Sc5Al3N8 (space group R-3m), at 4 GPa
functional: PET-MAD-S 1.6 (machine-learned potential)
average volume per atom: 10.0 Å3/atom

Sr2CuO4 (space group I4/mmm), +1.5% uniaxial strain along [001]
functional: DFT (LDA)
total energy per atom referenced to zero strain: 1.760 meV atom⁻¹
axial stress under uniaxial loading (tensile positive): 3.126 GPa

Ni4Ag5Sn3 (space group P3m1), at 6 GPa
functional: DFT-PBEsol
average volume per atom: 15.0 Å3/atom

hexagonal Tl3Cl2I (space group P-6m2)
functional: HSE06@PBE
computed band-gap energy: 2.66 eV

cubic GaCuCs2I6 (space group Fm-3m)
functional: PET-MAD-S 1.6 (machine-learned potential)
average volume per atom: 37.2 Å3/atom

ferroelectric LiTaO3 (space group R3c)
functional: PET-MAD-S 1.6 (machine-learned potential)
average volume per atom: 10.5 Å3/atom
experiment: volume 10.56 Å³/atom (diffraction)

tetragonal CoCs3Br5 (space group I4/mcm)
functional: DFT-PBEsol
magnetization M: 0.33 Bohr magnetons per atom

tetragonal ZrCo2Si2 (space group I4/mmm)
functional: DFT-PBEsol
a: 3.709 Å
c lattice constant: 9.607 Å
mass density: 6.666 g cm⁻³
mean nearest-neighbour (NN) spacing: 2.355 Å
shortest Zr–X distance (X in the first shell): 2.872 Å
maximum first-shell bond length around zirconium: 3.034 Å

rhombohedral CoFe2Mn (space group R-3m)
functional: MACE-MPA-0 (machine-learned potential)
average volume per atom: 11.2 Å3/atom

rhombohedral Sc4InN5 (space group R3m)
functional: DFT-PBE
hole effective mass mh* harmonically averaged over directions: 0.640 m₀

orthorhombic MoVGe2Si2 (space group F222)
functional: PET-OMat-S (machine-learned potential)
bulk elastic modulus: 163 GPa

trigonal Al3InN4 (space group P3m1), biaxially strained by -1.5% in the (0001) plane, cell otherwise fixed
functional: HSE06@PBE
computed band-gap energy: 2.57 eV